Calculated properties

formula	symmetry	observed	method	K<sub>0</sub> [GPa]
CuMn2AlO6	P-1	-	r2SCAN+U	114
monoclinic Ba<sub>2</sub>AgP<sub>2</sub>O<sub>8</sub>	C2/m, No. 12	-	r2SCAN	62
tetragonal InLiO<sub>2</sub>	I4<sub>1</sub>/amd, No. 141	-	PBEsol	101
Mg4MnTaN6	C2/m	-	r2SCAN	188
hexagonal W<sub>2</sub>PdN<sub>3</sub>	P-6m2, No. 187	-	r2SCAN	309
monoclinic NbTi<sub>2</sub>KN<sub>4</sub>	P2<sub>1</sub>/m, No. 11	-	r2SCAN	184
orthorhombic Hf<sub>2</sub>CaGeO<sub>7</sub>	Cmcm, No. 63	-	r2SCAN	212
orthorhombic RaFrSiPN<sub>4</sub>	Cmc2<sub>1</sub>, No. 36	-	r2SCAN+D4	52
La2Ir3Al9	Cmcm	-	r2SCAN	130
Hf2GeTe2	R-3m	-	r2SCAN	34
trigonal Ga<sub>12</sub>SbAs<sub>2</sub>P<sub>9</sub>	P31m, No. 157	-	r2SCAN+rVV10	83
monoclinic ZrCr<sub>2</sub>Te<sub>4</sub>	Cm, No. 8	-	r2SCAN+rVV10	49
cubic MgK<sub>2</sub>Cl<sub>4</sub>	Fd-3m, No. 227	-	r2SCAN+rVV10	24
orthorhombic Al<sub>3</sub>Rb<sub>3</sub>Cs<sub>6</sub>H<sub>4</sub>F<sub>14</sub>	Immm, No. 71	-	r2SCAN	35
Zr2N	P42/mnm	-	r2SCAN	184
monoclinic Zr<sub>8</sub>Hf<sub>4</sub>C<sub>8</sub>S<sub>5</sub>	Pm, No. 6	-	r2SCAN	168
SrZr3N4	C2/m	-	r2SCAN	192
SrCaYTaO6	P-1	-	r2SCAN	152
Ti3Cr3O	Fd-3m	-	r2SCAN	212
rhombohedral CoBa<sub>2</sub>Si	R3m, No. 160	-	r2SCAN	14
rhombohedral Zn<sub>2</sub>Li<sub>5</sub>N<sub>3</sub>	R3m, No. 160	-	r2SCAN	67
trigonal NaSr<sub>2</sub>SO<sub>9</sub>SeH	P3<sub>1</sub>21, No. 152	-	r2SCAN	56
monoclinic Hf<sub>20</sub>SrSe<sub>12</sub>	P2<sub>1</sub>/m, No. 11	-	r2SCAN	103
monoclinic CsB<sub>4</sub>O<sub>6</sub>	P2<sub>1</sub>/c, No. 14	-	r2SCAN	28
Ti5Si	R32	-	r2SCAN	129
W10Sb3Se17	Pm	-	r2SCAN+rVV10	47
orthorhombic AlZn<sub>2</sub>Cu	Pmm2, No. 25	-	r2SCAN	111
Ti2TaN3	P63/mmc	-	r2SCAN	317
tetragonal TaSiTe	P4/nmm, No. 129	-	r2SCAN+rVV10	60
Zr2Ni2InSb	P-4m2	-	LDA	143
tetragonal SnTiO<sub>3</sub>	-	SnTiO3 (R-3): bulk modulus = 23 GPa (synchrotron powder diffraction in a diamond anvil cell to 19 GPa)	r2SCAN+U	75
triclinic ReHg<sub>3</sub>Mg<sub>8</sub>Te<sub>12</sub>	P1, No. 1	-	r2SCAN+rVV10	40